Calculated properties

At the TASK level, Sn on the Si site (site 2 of 2) in alpha-trisilicon tetranitride [P31c] (site fraction 1/12) shows a computed widest gap in the density of states around EF of 5.149 eV and a computed highest occupied to lowest unoccupied eigenvalue gap of 5.149 eV. When undoped Si3N4 (P31c) is measured, the optical gap is 5.6 eV (powder, diffuse reflectance edge).